Relaxed structures from a DFT study of I on P's site in GaP (F-43m)

They can include metastable forms and reference structures, such as a clean host or a free molecule. Learned potentials proposed many of the starting structures, and made any amorphous part.

A periodic cell (Ga27IP26, charge +2), relaxed in r2SCAN with forces of up to 0.12 eV/Å left:
54
Lattice="-8.178 0 8.178 0 8.178 8.178 -8.178 8.178 0" pbc="T T T"
Ga -5.446 2.726 2.727
Ga -2.722 5.444 2.736
Ga -0.223 2.972 2.948
Ga -5.211 7.951 2.965
P -4.085 4.081 4.089
P -6.839 6.783 4.12
P -9.559 9.517 4.112
Ga -10.902 5.468 5.449
Ga -2.722 2.731 5.453
Ga -5.437 5.445 5.453
Ga -0.007 5.446 5.452
Ga -8.162 8.195 5.479
Ga -2.722 8.156 5.452
Ga -5.455 10.898 5.491
P -6.859 4.117 6.783
P -9.545 6.828 6.809
P -4.087 6.808 6.819
P -12.243 9.517 6.793
P -6.808 9.54 6.833
P -9.536 12.26 6.817
Ga -0.233 7.961 7.941
Ga -5.231 2.969 7.952
Ga -2.723 5.445 8.169
Ga -8.173 5.497 8.18
Ga -10.876 8.196 8.19
Ga -5.446 8.173 8.176
Ga -8.178 10.904 8.176
Ga -2.765 10.901 8.18
Ga -5.465 13.604 8.191
P -9.568 4.117 9.494
P -12.234 6.782 9.513
P -6.813 6.828 9.54
I -14.986 9.497 9.546
P -9.522 9.54 9.544
P -4.1 9.541 9.537
P -6.811 12.247 9.541
P -12.236 12.292 9.582
P -9.565 14.963 9.566
Ga -5.454 5.493 10.897
Ga -8.178 8.173 10.906
Ga -2.749 8.194 10.889
Ga -10.864 10.898 10.896
Ga -8.161 13.605 10.887
P -6.816 9.541 12.25
P -9.535 6.807 12.265
P -12.229 9.58 12.302
P -14.946 12.293 12.296
P -9.543 12.284 12.265
P -12.26 15.005 12.268
Ga -5.462 8.194 13.601
Ga -8.172 10.901 13.585
P -9.573 9.584 14.956
P -12.263 12.285 14.988
P -14.962 14.964 14.964

A periodic cell (Ga27IP26), relaxed in r2SCAN with forces of up to 0.18 eV/Å left:
54
Lattice="-8.178 0 8.178 0 8.178 8.178 -8.178 8.178 0" pbc="T T T"
Ga -8.173 5.449 2.732
Ga -0.162 2.905 2.879
Ga -4.671 7.355 3.479
P -4.098 4.1 4.054
P -6.886 6.777 4.136
P -9.564 9.54 4.094
Ga -2.741 2.756 5.415
Ga -5.473 5.433 5.446
Ga -8.188 8.172 5.446
Ga -2.765 8.151 5.404
P -6.87 4.075 6.802
P -9.553 6.829 6.782
P -4.121 6.817 6.811
P -12.245 9.543 6.77
P -6.828 9.555 6.793
P -9.546 12.283 6.788
Ga -5.289 2.908 7.993
Ga -0.174 8.026 7.987
Ga -8.189 5.47 8.147
Ga -2.741 5.473 8.143
Ga -10.887 8.177 8.146
Ga -13.609 5.452 8.168
Ga -5.468 8.19 8.158
Ga -8.182 10.924 8.157
P -12.187 6.77 9.445
P -9.526 4.068 9.47
P -6.829 6.825 9.512
P -9.546 9.556 9.513
P -4.103 9.555 9.511
P -12.241 12.295 9.543
P -6.817 12.283 9.522
P -9.563 14.975 9.542
I -14.839 9.384 9.684
Ga -10.88 5.431 10.858
Ga -5.463 5.482 10.873
Ga -8.184 8.19 10.874
Ga -2.745 8.205 10.872
Ga -10.9 10.902 10.902
Ga -5.456 10.914 10.885
P -9.532 6.82 12.222
P -6.831 9.556 12.239
P -9.555 12.273 12.243
P -12.269 15.007 12.246
P -12.258 9.599 12.259
P -14.968 12.295 12.278
Ga -8.194 5.474 13.595
Ga -5.466 8.205 13.591
Ga -13.615 10.9 13.62
Ga -8.205 10.902 13.595
Ga -10.912 13.635 13.612
P -9.576 9.549 14.942
P -12.275 12.269 14.97
P -14.975 14.976 14.953
Ga -10.922 10.899 16.319

A periodic cell (Ga27IP26, charge +1, atomic moments summing to 0.4 μB), relaxed in r2SCAN:
54
Lattice="-8.178 0 8.178 0 8.178 8.178 -8.178 8.178 0" pbc="T T T"
Ga -0.189 2.925 2.907
Ga -4.946 7.66 3.211
P -4.094 4.091 4.065
P -6.864 6.76 4.134
P -9.566 9.53 4.1
Ga -2.735 2.744 5.43
Ga -5.448 5.439 5.449
Ga -2.722 8.156 5.44
Ga -8.181 8.174 5.452
Ga -5.451 10.897 5.455
P -6.852 4.089 6.79
P -9.546 6.82 6.791
P -4.098 6.814 6.807
P -12.242 9.525 6.772
P -6.821 9.54 6.798
P -9.54 12.263 6.803
Ga -5.253 2.927 7.964
Ga -0.192 7.985 7.967
Ga -8.179 5.47 8.156
Ga -2.729 5.457 8.15
Ga -10.881 8.178 8.155
Ga -5.458 8.182 8.161
Ga -8.175 10.905 8.165
Ga -2.744 10.897 8.157
Ga -5.445 13.614 8.167
P -9.54 4.086 9.486
P -12.199 6.763 9.471
P -6.822 6.819 9.519
P -9.536 9.539 9.52
P -4.097 9.545 9.518
P -12.238 12.289 9.55
P -6.811 12.266 9.524
P -9.564 14.966 9.548
I -14.893 9.43 9.618
Ga -10.889 5.433 10.884
Ga -5.459 5.479 10.878
Ga -8.182 8.177 10.885
Ga -2.747 8.195 10.88
Ga -10.881 10.897 10.885
Ga -5.452 10.906 10.888
Ga -8.171 13.61 10.891
P -9.537 6.808 12.243
P -6.823 9.544 12.239
P -9.547 12.268 12.247
P -12.216 9.586 12.298
P -14.966 12.292 12.28
P -12.265 14.996 12.251
Ga -8.192 5.455 13.613
Ga -5.463 8.194 13.59
Ga -8.182 10.899 13.589
Ga -10.906 13.632 13.615
P -9.555 9.56 14.957
P -12.268 12.265 14.973
P -14.969 14.966 14.953

A periodic cell (Ga27IP26, charge +1, atomic moments summing to 0.4 μB), relaxed in r2SCAN:
54
Lattice="-8.178 0 8.178 0 8.178 8.178 -8.178 8.178 0" pbc="T T T"
Ga -5.462 2.743 2.722
Ga -2.728 5.46 2.731
Ga -0.24 2.977 2.944
Ga -5.133 7.865 3.05
P -4.1 4.103 4.081
P -6.854 6.795 4.132
P -9.57 9.549 4.105
Ga -2.736 2.75 5.445
Ga -10.92 5.48 5.442
Ga -2.731 8.176 5.449
Ga -5.449 5.458 5.453
Ga -8.19 8.202 5.463
Ga -5.466 10.922 5.466
P -6.865 4.13 6.789
P -9.56 6.847 6.799
P -4.103 6.832 6.813
P -12.257 9.553 6.788
P -6.827 9.561 6.812
P -9.547 12.284 6.811
Ga -5.239 2.98 7.943
Ga -0.248 7.966 7.933
Ga -8.194 5.501 8.164
Ga -2.738 5.469 8.162
Ga -10.9 8.203 8.168
Ga -5.462 8.201 8.169
Ga -8.187 10.926 8.173
Ga -2.757 10.928 8.171
Ga -5.46 13.634 8.178
P -9.566 4.132 9.497
P -12.23 6.796 9.506
P -6.829 6.842 9.53
P -9.549 9.561 9.53
P -4.102 9.566 9.529
P -6.821 12.286 9.537
I -14.962 9.483 9.577
P -12.254 12.312 9.562
P -9.574 14.984 9.556
Ga -5.465 5.503 10.895
Ga -8.191 8.202 10.894
Ga -2.752 8.213 10.89
Ga -10.894 10.921 10.894
Ga -8.18 13.633 10.9
P -9.544 6.833 12.256
P -12.237 9.596 12.301
P -6.832 9.563 12.257
P -14.975 12.31 12.283
P -9.557 12.294 12.256
P -12.275 15.029 12.263
Ga -8.198 5.468 13.618
Ga -5.47 8.213 13.609
Ga -8.191 10.928 13.599
P -9.577 9.593 14.96
P -12.281 12.292 14.984
P -14.983 14.983 14.961

A periodic cell (Ga64IP63, charge +2), relaxed in r2SCAN:
128
Lattice="-10.904 0 10.904 0 10.904 10.904 -10.904 10.904 0" pbc="T T T"
Ga -2.759 5.483 2.743
Ga -5.423 8.148 2.744
Ga -0.249 2.982 2.971
Ga -7.927 10.66 2.978
P -4.098 4.088 4.089
P -6.815 6.805 4.09
P -9.558 9.5 4.131
P -12.307 12.253 4.128
Ga -2.757 2.743 5.482
Ga -5.449 5.454 5.455
Ga -0.018 5.482 5.483
Ga -8.16 8.148 5.481
Ga -13.63 8.18 5.45
Ga -2.728 8.175 5.453
Ga -10.894 10.917 5.48
Ga -5.423 10.886 5.481
Ga -8.187 13.624 5.484
P -6.815 4.088 6.806
P -9.552 6.816 6.815
P -4.09 6.816 6.815
P -12.267 9.543 6.812
P -6.816 9.54 6.824
P -14.994 12.256 6.815
P -9.54 12.268 6.832
P -12.268 14.992 6.825
Ga -5.422 2.743 8.147
Ga -8.162 5.483 8.146
Ga -0.018 8.148 8.149
Ga -2.756 10.887 8.148
Ga -13.632 5.455 8.176
Ga -2.73 5.454 8.175
Ga -16.358 8.18 8.178
Ga -10.904 8.187 8.182
Ga -5.451 8.175 8.176
Ga -13.625 10.905 8.184
Ga -8.175 10.901 8.188
Ga -10.907 13.633 8.188
Ga -5.458 13.628 8.183
Ga -8.181 16.353 8.184
P -9.566 4.133 9.497
P -12.271 6.819 9.538
P -6.816 6.822 9.541
P -14.997 9.544 9.541
P -9.542 9.543 9.542
P -4.097 9.54 9.54
P -17.681 12.253 9.501
P -12.266 12.267 9.543
P -6.818 12.268 9.543
P -14.984 14.992 9.541
P -9.541 14.992 9.543
P -12.268 17.709 9.54
Ga -7.935 2.982 10.654
Ga -0.253 10.663 10.651
Ga -10.899 5.488 10.91
Ga -5.422 5.481 10.887
Ga -2.755 8.148 10.886
Ga -13.627 8.187 10.904
Ga -8.175 8.19 10.901
Ga -16.33 10.917 10.915
Ga -10.903 10.907 10.905
Ga -5.463 10.901 10.9
Ga -13.621 13.633 10.902
Ga -8.181 13.629 10.906
Ga -2.761 13.626 10.91
Ga -10.907 16.347 10.901
Ga -5.461 16.353 10.906
Ga -8.19 19.056 10.915
P -12.311 4.133 12.243
P -14.994 6.817 12.256
P -9.542 6.833 12.266
P -17.679 9.5 12.252
P -12.266 9.543 12.266
P -6.817 9.543 12.268
I -20.442 12.247 12.27
P -14.978 12.267 12.269
P -9.541 12.267 12.267
P -4.107 12.268 12.264
P -17.679 15.034 12.288
P -12.266 14.992 12.268
P -6.817 14.991 12.267
P -14.994 17.72 12.276
P -9.542 17.703 12.267
P -12.308 20.406 12.282
Ga -8.188 5.486 13.621
Ga -10.908 8.19 13.633
Ga -5.457 8.186 13.629
Ga -13.621 10.901 13.633
Ga -8.181 10.907 13.627
Ga -2.755 10.917 13.618
Ga -16.325 13.624 13.621
Ga -10.902 13.629 13.627
Ga -5.462 13.633 13.632
Ga -8.176 16.347 13.632
Ga -13.624 16.353 13.628
Ga -10.894 19.056 13.618
P -12.267 6.822 14.992
P -14.985 9.54 14.993
P -9.54 9.543 14.991
P -17.677 12.29 15.036
P -12.266 12.268 14.99
P -6.817 12.267 14.991
P -20.424 15.035 15.034
P -14.992 14.996 14.994
P -9.541 14.991 14.99
P -17.718 17.722 14.994
P -12.266 17.722 14.991
P -14.991 20.447 14.992
Ga -10.909 10.901 16.344
Ga -5.459 10.905 16.349
Ga -13.626 13.628 16.349
Ga -8.176 13.633 16.345
Ga -10.902 16.353 16.347
Ga -8.179 8.186 16.351
Ga -16.357 16.358 16.355
P -12.268 9.54 17.711
P -14.994 12.275 17.718
P -9.544 12.268 17.7
P -17.718 14.996 17.721
P -12.271 14.998 17.714
P -20.436 17.72 17.719
P -14.994 17.722 17.718
P -17.72 20.447 17.721
Ga -10.898 13.626 19.046
Ga -8.19 10.917 19.052
P -12.311 12.294 20.401
P -14.998 14.998 20.442
P -17.721 17.722 20.446
P -20.429 20.406 20.404

A periodic cell (Ga64IP63), relaxed in r2SCAN:
128
Lattice="-10.904 0 10.904 0 10.904 10.904 -10.904 10.904 0" pbc="T T T"
Ga -5.445 5.446 0.002
Ga -8.151 8.154 0.01
Ga -5.456 2.731 2.729
Ga -8.167 5.444 2.737
Ga -2.736 5.461 2.73
Ga -10.894 8.155 2.752
Ga -0.188 2.915 2.926
Ga -7.427 10.142 3.476
P -4.089 4.087 4.093
P -6.817 6.814 4.085
P -9.612 9.507 4.14
P -12.3 12.254 4.13
Ga -8.174 2.731 5.447
Ga -5.463 5.455 5.44
Ga -5.459 10.898 5.445
Ga -2.746 2.736 5.477
Ga -10.902 5.446 5.459
Ga -0.011 5.471 5.475
Ga -13.621 8.174 5.457
Ga -8.189 8.169 5.46
Ga -16.355 10.903 5.453
Ga -10.914 10.884 5.476
Ga -8.163 13.624 5.473
P -6.811 4.087 6.815
P -9.551 6.798 6.834
P -4.093 6.815 6.81
P -12.274 9.537 6.831
P -6.822 9.54 6.824
P -14.986 12.253 6.822
P -9.543 12.261 6.821
P -12.266 14.992 6.824
Ga -5.428 2.735 8.158
Ga -13.629 5.449 8.179
Ga -8.174 5.461 8.167
Ga -2.729 5.457 8.175
Ga -16.351 8.174 8.187
Ga -10.904 8.171 8.184
Ga -5.46 8.182 8.174
Ga -0.005 8.157 8.161
Ga -13.615 10.893 8.192
Ga -8.174 10.895 8.186
Ga -2.744 10.896 8.159
Ga -10.9 13.626 8.183
Ga -5.447 13.623 8.18
Ga -8.167 16.343 8.19
P -9.557 4.103 9.52
P -12.265 6.808 9.542
P -6.813 6.814 9.542
P -14.976 9.537 9.533
P -9.545 9.54 9.544
P -4.09 9.535 9.542
P -17.679 12.253 9.508
P -12.263 12.268 9.544
P -6.818 12.267 9.544
P -14.984 14.992 9.542
P -9.541 14.991 9.545
P -12.264 17.712 9.543
Ga -7.98 2.914 10.716
Ga -0.178 10.714 10.726
Ga -10.898 5.467 10.91
Ga -5.43 5.471 10.893
Ga -13.623 8.171 10.903
Ga -8.177 8.183 10.899
Ga -2.743 8.157 10.898
Ga -16.332 10.884 10.894
Ga -10.904 10.902 10.904
Ga -5.458 10.9 10.898
Ga -13.625 13.626 10.908
Ga -8.178 13.629 10.906
Ga -2.747 13.619 10.909
Ga -10.898 16.354 10.911
P -17.668 9.508 12.195
P -12.287 4.103 12.251
P -14.972 6.797 12.257
P -9.538 6.82 12.27
P -12.265 9.54 12.263
P -6.814 9.538 12.268
P -14.987 12.261 12.265
P -9.539 12.263 12.269
P -4.098 12.261 12.271
P -17.677 15.023 12.285
P -12.263 14.99 12.267
P -6.815 14.989 12.265
P -14.987 17.713 12.28
P -9.533 17.712 12.274
P -12.29 20.405 12.288
I -20.33 12.151 12.385
Ga -8.18 5.465 13.629
Ga -16.347 8.168 13.616
Ga -10.909 8.183 13.63
Ga -5.452 8.178 13.631
Ga -13.622 10.895 13.634
Ga -8.178 10.903 13.63
Ga -2.738 10.906 13.629
Ga -16.335 13.624 13.645
Ga -10.901 13.629 13.63
Ga -13.618 16.344 13.64
P -12.265 6.814 14.995
P -14.984 9.539 14.985
P -9.54 9.538 14.994
P -17.689 12.335 15.022
P -12.264 12.267 14.99
P -6.813 12.264 14.995
P -20.427 15.023 15.036
P -14.982 14.994 14.994
P -9.542 14.99 14.993
P -17.713 17.715 14.999
P -12.271 17.704 14.998
P -14.989 20.439 14.998
Ga -13.635 8.182 16.347
Ga -10.91 10.9 16.349
Ga -8.176 8.179 16.356
Ga -13.628 13.623 16.36
Ga -16.352 16.345 16.359
P -12.266 9.535 17.718
P -14.987 12.268 17.724
P -9.538 12.261 17.709
P -17.717 14.993 17.73
P -12.267 14.988 17.721
P -20.432 17.714 17.726
P -14.993 17.716 17.719
P -17.713 20.439 17.723
Ga -8.179 10.906 19.068
Ga -10.899 13.619 19.061
P -12.289 12.276 20.423
P -14.991 14.988 20.445
P -17.713 17.703 20.441
P -20.423 20.405 20.422

A periodic cell (Ga64IP63, charge +1, atomic moments summing to 0.4 μB), relaxed in r2SCAN:
128
Lattice="-10.904 0 10.904 0 10.904 10.904 -10.904 10.904 0" pbc="T T T"
Ga -5.452 5.447 0.002
Ga -5.457 2.73 2.728
Ga -8.172 5.451 2.733
Ga -2.74 5.464 2.733
Ga -0.213 2.941 2.94
Ga -7.679 10.399 3.225
P -4.094 4.091 4.09
P -6.816 6.821 4.088
P -9.593 9.496 4.144
P -12.306 12.256 4.124
Ga -8.176 2.731 5.447
Ga -5.457 5.458 5.447
Ga -2.731 8.179 5.448
Ga -2.751 2.741 5.476
Ga -10.902 5.448 5.452
Ga -0.015 5.476 5.475
Ga -13.624 8.177 5.453
Ga -8.183 8.155 5.475
Ga -10.913 10.905 5.474
Ga -5.43 10.902 5.474
Ga -8.181 13.627 5.475
P -6.814 4.091 6.809
P -9.55 6.802 6.83
P -4.094 6.819 6.812
P -12.272 9.542 6.822
P -6.817 9.539 6.814
P -14.993 12.258 6.816
P -9.542 12.261 6.821
P -12.269 14.995 6.822
Ga -5.429 2.741 8.154
Ga -13.631 5.455 8.176
Ga -8.171 5.464 8.165
Ga -2.731 5.457 8.174
Ga -16.356 8.178 8.184
Ga -10.904 8.179 8.183
Ga -5.457 8.181 8.175
Ga -0.013 8.156 8.156
Ga -13.621 10.904 8.187
Ga -8.173 10.897 8.181
Ga -2.742 10.894 8.162
Ga -10.904 13.63 8.179
Ga -5.453 13.627 8.183
Ga -8.18 16.348 8.187
P -9.564 4.112 9.514
P -12.268 6.815 9.54
P -6.817 6.818 9.54
P -14.986 9.543 9.537
P -9.541 9.542 9.541
P -4.092 9.539 9.54
P -17.685 12.256 9.502
P -12.263 12.27 9.545
P -6.818 12.265 9.542
P -14.987 14.994 9.54
P -9.544 14.988 9.546
P -12.269 17.714 9.54
Ga -7.965 2.94 10.69
Ga -0.203 10.701 10.7
Ga -10.9 5.474 10.908
Ga -5.43 5.475 10.889
Ga -13.625 8.179 10.904
Ga -8.176 8.184 10.9
Ga -2.748 8.157 10.892
Ga -16.335 10.905 10.896
Ga -10.904 10.902 10.905
Ga -5.458 10.901 10.899
Ga -13.628 13.63 10.904
Ga -8.176 13.63 10.907
Ga -2.751 13.623 10.908
Ga -10.904 16.355 10.904
Ga -8.176 19.061 10.908
P -12.294 4.112 12.244
P -17.664 9.496 12.216
P -14.978 6.802 12.258
P -9.541 6.824 12.265
P -12.267 9.541 12.269
P -6.816 9.542 12.266
I -20.378 12.202 12.334
P -14.988 12.262 12.266
P -9.54 12.265 12.268
P -4.1 12.265 12.266
P -17.682 15.027 12.284
P -12.261 14.989 12.263
P -6.816 14.994 12.27
P -14.992 17.719 12.275
P -9.539 17.713 12.27
P -12.298 20.41 12.283
Ga -8.184 5.473 13.623
Ga -16.334 8.155 13.624
Ga -10.907 8.183 13.632
Ga -5.456 8.184 13.63
Ga -13.628 10.897 13.635
Ga -8.178 10.905 13.63
Ga -2.745 10.912 13.623
Ga -16.333 13.627 13.627
Ga -10.902 13.628 13.632
Ga -13.621 16.348 13.628
Ga -10.9 19.061 13.632
P -12.269 6.818 14.991
P -14.994 9.539 14.991
P -9.542 9.541 14.992
P -17.67 12.315 15.042
P -12.266 12.264 14.991
P -6.815 12.269 14.993
P -20.428 15.028 15.031
P -14.987 14.995 14.991
P -9.54 14.993 14.992
P -17.717 17.718 14.994
P -12.268 17.712 14.992
P -14.989 20.443 14.994
Ga -8.178 8.184 16.352
Ga -10.909 10.9 16.351
Ga -5.456 10.903 16.352
Ga -13.625 13.627 16.354
Ga -16.357 16.349 16.355
P -12.269 9.539 17.715
P -14.982 12.274 17.729
P -9.542 12.266 17.708
P -17.721 14.994 17.726
P -12.269 14.994 17.718
P -20.437 17.719 17.72
P -14.997 17.72 17.716
P -17.718 20.444 17.723
Ga -8.186 10.912 19.062
Ga -10.9 13.623 19.056
P -12.294 12.286 20.418
P -14.993 14.994 20.443
P -17.72 17.712 20.445
P -20.429 20.41 20.414

A periodic cell (Ga27IP26, charge +2), relaxed in HSE06:
54
Lattice="-8.178 0 8.178 0 8.178 8.178 -8.178 8.178 0" pbc="T T T"
Ga -2.721 5.445 2.737
Ga -0.229 2.97 2.955
Ga -5.212 7.951 2.964
P -4.089 4.081 4.086
P -6.833 6.784 4.117
P -9.562 9.518 4.115
Ga -10.903 5.466 5.449
Ga -2.723 2.734 5.452
Ga -5.437 5.445 5.453
Ga -0.008 5.446 5.451
Ga -8.162 8.193 5.478
Ga -2.722 8.158 5.452
Ga -5.455 10.898 5.486
P -6.851 4.115 6.787
P -9.543 6.826 6.809
P -4.089 6.812 6.819
P -12.239 9.518 6.789
P -6.808 9.541 6.828
P -9.533 12.258 6.819
Ga -5.222 2.969 7.945
Ga -0.233 7.955 7.94
Ga -2.723 5.446 8.166
Ga -8.172 5.494 8.181
Ga -10.876 8.192 8.19
Ga -5.449 8.177 8.178
Ga -8.173 10.902 8.18
Ga -2.76 10.9 8.181
Ga -5.462 13.606 8.189
P -9.565 4.115 9.502
P -12.236 6.784 9.52
P -6.812 6.826 9.54
I -14.985 9.515 9.546
P -9.527 9.541 9.544
P -4.097 9.542 9.537
P -6.811 12.255 9.541
P -12.238 12.293 9.575
P -9.565 14.963 9.562
Ga -5.455 5.491 10.898
Ga -8.176 8.177 10.903
Ga -2.749 8.193 10.89
Ga -10.868 10.898 10.897
Ga -5.45 10.903 10.901
Ga -8.163 13.606 10.89
P -9.534 6.812 12.263
P -6.816 9.542 12.253
P -12.233 9.572 12.299
P -14.954 12.293 12.294
P -9.542 12.281 12.267
P -12.261 15.004 12.268
Ga -5.463 8.193 13.601
Ga -8.172 10.9 13.59
P -9.568 9.576 14.961
P -12.263 12.28 14.989
P -14.968 14.963 14.965

A periodic cell (Ga27IP26, charge +1, net moment 1 μB), relaxed in HSE06:
54
Lattice="-8.178 0 8.178 0 8.178 8.178 -8.178 8.178 0" pbc="T T T"
Ga -5.444 2.735 2.716
Ga -0.18 2.919 2.891
Ga -4.942 7.655 3.215
P -4.086 4.1 4.073
P -6.874 6.777 4.13
P -9.558 9.525 4.087
Ga -2.73 2.733 5.427
Ga -5.462 5.441 5.441
Ga -8.185 8.184 5.463
Ga -5.453 10.893 5.468
P -6.861 4.091 6.793
P -9.549 6.815 6.789
P -4.093 6.807 6.792
P -12.251 9.528 6.778
P -6.819 9.537 6.813
P -9.546 12.274 6.793
Ga -5.272 2.919 7.979
Ga -0.185 8.003 7.973
Ga -8.175 5.478 8.163
Ga -2.733 5.457 8.157
Ga -10.877 8.184 8.152
Ga -5.449 8.171 8.155
Ga -8.183 10.91 8.154
Ga -2.755 10.893 8.165
Ga -5.45 13.602 8.174
P -9.542 4.088 9.478
P -12.206 6.772 9.463
P -6.816 6.827 9.522
P -9.527 9.539 9.518
P -4.107 9.54 9.523
P -6.816 12.252 9.526
P -9.552 14.969 9.546
I -14.877 9.403 9.647
P -12.244 12.284 9.557
Ga -10.894 5.438 10.875
Ga -5.459 5.483 10.88
Ga -8.184 8.172 10.888
Ga -2.747 8.192 10.873
Ga -10.874 10.893 10.883
Ga -8.166 13.605 10.89
P -9.545 6.808 12.245
P -6.815 9.54 12.23
P -9.542 12.267 12.247
P -12.229 9.596 12.287
P -14.956 12.281 12.275
P -12.265 15.001 12.251
Ga -8.183 5.455 13.605
Ga -10.906 8.17 13.612
Ga -5.466 8.192 13.59
Ga -8.174 10.893 13.582
Ga -10.906 13.631 13.608
P -9.558 9.573 14.958
P -12.265 12.269 14.974
P -14.969 14.966 14.962

A periodic cell (Ga27IP26), relaxed in HSE06:
54
Lattice="-8.178 0 8.178 0 8.178 8.178 -8.178 8.178 0" pbc="T T T"
Ga -5.449 2.737 2.711
Ga -8.169 5.447 2.73
Ga -0.151 2.895 2.865
Ga -4.691 7.382 3.466
P -4.099 4.108 4.059
P -6.895 6.789 4.132
P -9.563 9.54 4.089
Ga -2.745 2.751 5.414
Ga -5.478 5.448 5.437
Ga -2.768 8.158 5.394
Ga -8.194 8.176 5.452
P -6.868 4.076 6.804
P -9.556 6.824 6.782
P -4.118 6.82 6.803
P -12.251 9.543 6.773
P -6.828 9.549 6.798
P -9.548 12.279 6.79
Ga -5.3 2.897 8.005
Ga -0.164 8.039 7.996
Ga -2.744 5.473 8.144
Ga -10.887 8.179 8.143
Ga -13.608 5.447 8.172
Ga -8.186 5.47 8.151
Ga -5.463 8.184 8.158
Ga -8.179 10.921 8.159
P -12.203 6.79 9.442
P -9.527 4.072 9.472
P -6.824 6.825 9.515
P -9.54 9.55 9.51
P -4.102 9.552 9.514
P -12.243 12.291 9.545
P -6.813 12.278 9.526
P -9.556 14.975 9.538
I -14.822 9.36 9.697
Ga -10.898 5.444 10.855
Ga -5.462 5.481 10.876
Ga -8.182 8.184 10.876
Ga -2.744 8.2 10.87
Ga -10.894 10.897 10.895
P -9.537 6.818 12.22
P -6.826 9.552 12.235
P -9.552 12.271 12.238
P -12.269 15.007 12.248
P -12.26 9.61 12.254
P -14.968 12.29 12.277
Ga -8.194 5.472 13.595
Ga -5.469 8.201 13.593
Ga -13.619 10.895 13.624
Ga -8.195 10.9 13.592
Ga -10.91 13.629 13.608
P -9.571 9.555 14.942
P -12.277 12.268 14.968
P -14.977 14.975 14.961
Ga -10.921 10.898 16.322

A periodic cell (Ga27IP26, charge +2), relaxed in DD-RSH-CAM:
54
Lattice="-8.178 0 8.178 0 8.178 8.178 -8.178 8.178 0" pbc="T T T"
Ga -5.446 2.726 2.727
Ga -2.722 5.444 2.736
Ga -0.223 2.972 2.948
Ga -5.211 7.951 2.965
P -4.085 4.081 4.089
P -6.839 6.783 4.12
P -9.559 9.517 4.112
Ga -10.902 5.468 5.449
Ga -2.722 2.731 5.453
Ga -5.437 5.445 5.453
Ga -0.007 5.446 5.452
Ga -8.162 8.195 5.479
Ga -2.722 8.156 5.452
Ga -5.455 10.898 5.491
P -6.859 4.117 6.783
P -9.545 6.828 6.809
P -4.087 6.808 6.819
P -12.243 9.517 6.793
P -6.808 9.54 6.833
P -9.536 12.26 6.817
Ga -0.233 7.961 7.941
Ga -5.231 2.969 7.952
Ga -2.723 5.445 8.169
Ga -8.173 5.497 8.18
Ga -10.876 8.196 8.19
Ga -5.446 8.173 8.176
Ga -8.178 10.904 8.176
Ga -2.765 10.901 8.18
Ga -5.465 13.604 8.191
P -9.568 4.117 9.494
P -12.234 6.782 9.513
P -6.813 6.828 9.54
I -14.986 9.497 9.546
P -9.522 9.54 9.544
P -4.1 9.541 9.537
P -6.811 12.247 9.541
P -12.236 12.292 9.582
P -9.565 14.963 9.566
Ga -5.454 5.493 10.897
Ga -8.178 8.173 10.906
Ga -2.749 8.194 10.889
Ga -10.864 10.898 10.896
Ga -8.161 13.605 10.887
P -6.816 9.541 12.25
P -9.535 6.807 12.265
P -12.229 9.58 12.302
P -14.946 12.293 12.296
P -9.543 12.284 12.265
P -12.26 15.005 12.268
Ga -5.462 8.194 13.601
Ga -8.172 10.901 13.585
P -9.573 9.584 14.956
P -12.263 12.285 14.988
P -14.962 14.964 14.964

A periodic cell (Ga27IP26, charge +1, net moment 1 μB), relaxed in DD-RSH-CAM:
54
Lattice="-8.178 0 8.178 0 8.178 8.178 -8.178 8.178 0" pbc="T T T"
Ga -0.176 2.916 2.894
Ga -4.945 7.657 3.214
P -4.094 4.097 4.065
P -6.873 6.769 4.133
P -9.562 9.527 4.092
Ga -2.735 2.74 5.426
Ga -5.456 5.437 5.446
Ga -2.725 8.162 5.436
Ga -8.184 8.184 5.46
Ga -5.454 10.894 5.465
P -6.861 4.089 6.795
P -9.55 6.82 6.788
P -4.101 6.815 6.8
P -12.249 9.528 6.775
P -6.82 9.539 6.809
P -9.541 12.266 6.797
Ga -5.269 2.918 7.981
Ga -0.183 8 7.976
Ga -2.732 5.456 8.148
Ga -8.179 5.477 8.159
Ga -10.88 8.185 8.152
Ga -5.455 8.176 8.161
Ga -8.179 10.907 8.16
Ga -2.751 10.896 8.161
Ga -5.451 13.604 8.171
P -9.539 4.087 9.479
P -12.205 6.769 9.464
P -6.817 6.82 9.522
P -9.532 9.539 9.518
P -4.099 9.542 9.52
P -6.812 12.257 9.527
P -9.559 14.967 9.546
I -14.873 9.407 9.644
P -12.239 12.288 9.556
Ga -10.891 5.435 10.879
Ga -5.456 5.48 10.882
Ga -8.178 8.176 10.883
Ga -2.746 8.191 10.876
Ga -10.875 10.895 10.882
Ga -5.447 10.904 10.891
Ga -8.168 13.605 10.887
P -9.539 6.814 12.237
P -6.819 9.542 12.238
P -9.545 12.271 12.246
P -12.225 9.596 12.291
P -14.959 12.287 12.279
P -12.263 15 12.252
Ga -8.19 5.456 13.607
Ga -5.463 8.19 13.59
Ga -8.179 10.897 13.585
Ga -10.906 13.63 13.611
P -9.556 9.57 14.958
P -12.268 12.269 14.973
P -14.969 14.967 14.957
